How well do first-principles methods describe C6H6S6 (P21/c)?

Volume: calculated: r2SCAN+rVV10 13.2 Å³/atom; HSE06+D3 14.03 Å³/atom; PET-OMat-S+D3(BJ) (machine-learned potential) 12.9 Å³/atom; r2SCAN+D4 13.42 Å³/atom; r2SCAN+D3(BJ) 13.26 Å³/atom; rVV10 13.32 Å³/atom | measured: 13.81 Å³/atom (293 K, diffraction); 14.51 Å³/atom (293 K, diffraction)